At the MS-PBEl level, hexagonal Y3ZnAl3Si2 (P-62m, hexagonal) shows a cell volume per atom of 20 Å³/atom.

Experimentally, Si (Ia-3) at ambient pressure has a volume of 18.26 Å³/atom (diffraction). According to MS0, Si (Ia-3) (at 3 GPa) has a cell volume per atom of 18 Å³/atom.

According to r2SCAN+SOC, rhombohedral SrCu4Sb2 (R-3m, rhombohedral) has a cell volume per atom of 19 Å³/atom.

At the MS2 level, orthorhombic SnGeSi6 (Pmm2, orthorhombic) shows a cell volume per atom of 22 Å³/atom.

At the rigid-ion Morse (force field) level, cubic Ba2TiSnO6 (Fm-3m, cubic) (at a pressure of 6 GPa) shows a cell volume per atom of 13 Å³/atom.

According to GGA-PBEsol, hexagonal La3RhAl3Ge2 (P-62m, hexagonal) has a cell volume per atom of 22 Å³/atom.

According to HSE, tetragonal WRu3AlGa (I4/mmm, tetragonal) has a cell volume per atom of 14 Å³/atom.

At the r2SCAN+rVV10 level, trigonal Si5C (P3m1, trigonal) (under biaxial strain of -0.8% in the (0001) plane) shows a cell volume per atom of 16 Å³/atom.

According to SevenNet-l3i5 (machine-learned potential), KBiTi2O6 (Pmm2) has a cell volume per atom of 14 Å³/atom.

At the GGA-PBEsol level, trigonal InAl2AsBi2 (P3m1, trigonal) shows a cell volume per atom of 31 Å³/atom.

At the HSE level, tetragonal HfZrMoNi (P4mm, tetragonal) shows a cell volume per atom of 17 Å³/atom.

According to r²SCAN, CuPt (P4/nmm) has a cell volume per atom of 13 Å³/atom.

Measurements on KBiS2 (R-3m) at ambient pressure find a volume of 27.18 Å³/atom (293 K, diffraction). At the optB88-vdW level, KBiS2 (R3m) (at 3 GPa) shows a cell volume per atom of 26 Å³/atom.

At the GGA-PBEsol level, monoclinic GeSi3C3Sn (Cm, monoclinic) (under biaxial strain of -0.5% in the (010) plane) shows a cell volume per atom of 14 Å³/atom.

At the GGA-PBEsol level, tetragonal Sr2TiGaN (P4/mmm, tetragonal) shows a cell volume per atom of 23 Å³/atom.

According to EAM (force field), orthorhombic Ta2AlCo5 (C222, orthorhombic) (-1.2% uniaxial deformation along [100]) has a cell volume per atom of 13 Å³/atom.